Computed values

PBEsol run on triclinic SiGeO₄ [P1, #1] finished: frequency of the lowest Γ-point optical mode (negative values denote imaginary frequencies) = 61.82 cm-1, average high-frequency dielectric constant = 2.799, direction-averaged n(0) = 1.673
MACE-MPA-0+D3(BJ) (machine-learned potential) run on titanite-type CaGe2O5 [C2/c] finished: volume = 11.6 Å^3/atom [experiment: CaGe2O5 (P1): volume 11.28 Å³/atom (diffraction)]
PET-OMAD-S (machine-learned potential) run on tetragonal CuAl₃As₂Se₂ [P-4m2, #115] finished: elastic constant C44 = 40.86 GPa, ν (Hill average) = 0.306, longitudinal sound velocity v_l (polycrystalline) = 5.065 km/s, transverse sound velocity v_t of the polycrystalline aggregate = 2.676 km/s, θ_D^el = 317.7 K
r2SCAN+D3(BJ) run on orthorhombic Ga₂S₂BrI [Pmm2, #25] (remark: without LO-TO splitting) finished: maximum zone-center phonon frequency (no LO-TO splitting) = 353 cm-1